formula, space group, functional, average volume per atom [Å³ per atom], measured
WCo2Pt, P4/mmm, SevenNet-0 (machine-learned potential), 13.0, -
Au3NbSeTe3, R3m, hybrid DFT (HSE06), 30.5, -
Mo4Nb3Ta, P4/mmm, DFT (PBEsol), 16.3, -
C5H8Te3, C2/c, rVV10, 15.0, -
AsCo2O6, P-31m, DFT (PBEsol), 8.6, -
Fe2NiPd, P4/mmm, DFT-LDA, 11.6, -
PbTe, P63/mmc, MACE-MPA-0 (machine-learned potential), 35.8, PbTe (Fm-3m): volume = 33.90 Å³/atom (diffraction)
Cu2Au3Sb, Cmmm, hybrid DFT (HSE06), 17.0, -